HoAu (Pm-3m): theory against experiment

Volume
- calculated, DFT (PBE): 23 Å³/atom
- calculated, DFT (r2SCAN): 22.42 Å³/atom
- experiment: 22.20 Å³/atom (diffraction)